DFT results

RbLiPtF6 (space group No. 149) was studied in HSE, where its calculated Eg equals 5.04 eV.
Within HSE, AuGaS2 (space group No. 122) is found to have a calculated Eg of 1.07 eV.
C22H14 (space group P-1) (at 1 GPa) was studied in SCC-DFTB+LJ (tight binding), where its calculated Eg equals 1.32 eV. As measured, C22H14 (P-1) at ambient pressure has an optical gap of 1.78 eV (10 K, reflectance and transmission).
Within TASK, NbMo2O8 (space group No. 164) (in the CrMo2O8 lattice) is found to have a calculated Eg of 0.00 eV.